Calculated properties

MACE-MPA-0 (machine-learned potential) predicts that CuRuCo<sub>2</sub> (space group P-6m2) has a cell volume per atom of 12.1 Å³ per atom.

When AlN (F-43m) is measured, the highest zone-centre phonon is 646 cm⁻¹ (film, infrared spectroscopic ellipsometry). PET-OMAD-S (machine-learned potential) predicts that B1 aluminum nitride (remark: without LO-TO splitting) has a highest optical phonon frequency at Γ of 452 1/cm.

DFT-PBE predicts that YbNaS<sub>2</sub> (space group R-3m) (in the unit cell of NaYbSe<sub>2</sub>) (remark: 4f levels left out) has a calculated direct band gap of 3.175 eV.

revPBE predicts that Zr<sub>2</sub>SrBaO<sub>6</sub> (space group P4/mmm) (remark: doubtful) has a hole effective mass m<sub>h</sub>* harmonically averaged over directions of 1.288 mₑ.